Lattice constant c: calculated and measured

CaNi2As2 (I4/mmm). Calculations give 10.01 Å with PBE, 9.847 Å with PBEsol and 9.941 Å with r2SCAN. Measurements give 9.9 Å and 9.921 Å (collapsed-tetragonal ThCr2Si2-type, single crystal, 300 K, single-crystal XRD).

9R-BaRuO3 (R-3m). Calculations give 21.55 Å with r2SCAN, 21.69 Å with PBE+D3, 21.55 Å with AM05, 21.3 Å with LDA and 21.51 Å with PBEsol. Experiment gives 21.6 Å (9R, ceramic) and 21.578 Å (9-layer polytype, synchrotron X-ray powder diffraction).

CeFe2Si2 (I4/mmm). Calculations give 9.404 Å with PBEsol and 9.335 Å with LDA. Experiment gives 9.881 Å (CeAl2Ga2 type, X-ray diffraction).

C14 Laves phase ThMn2 (P63/mmc). Calculations give 9.19 Å with r2SCAN. Measurements give 8.95 Å (C14), 8.896 Å (C14) and 8.931 Å (MgZn2 type (C14)).

CaTi4P6O24 (R-3). Calculations give 21.92 Å with PBEsol. In the lab it is 22.061 Å (NaSiCON type).

SrHg2 (P6/mmm). Calculations give 3.969 Å with r2SCAN. In the lab it is 3.869 Å (AlB2 type).

RbDyO2 (R-3m). Calculations give 19.32 Å with PBEsol. In the lab it is 19.4 Å (α-NaFeO2 type).

LiVO2 (R-3m). Calculations give 14.89 Å with PBEsol. Experiment gives 14.87 Å (298 K) and 14.75 Å (layered).

Y2Rh3Ge (R-3m). Calculations give 11.82 Å with r2SCAN. In the lab it is 11.82 Å (X-ray diffraction).

Sr5Ta4O15 (P-3m1). Calculations give 11.56 Å with HSE06. Experiment gives 11.42 Å (Ba5Ta4O15 type) and 11.475 Å (powder XRD).

LiYF4 (I41/a). Calculations give 10.67 Å with PBEsol, 10.74 Å with PBE0, 10.54 Å with LDA, 10.74 Å with HSE06 and 10.82 Å with PBE. Measurements give 10.74 Å (scheelite type) and 10.741 Å (diffraction).

SrAl2H2 (P-3m1). Calculations give 4.542 Å with PBEsol. Experiment gives 4.721 Å (diffraction).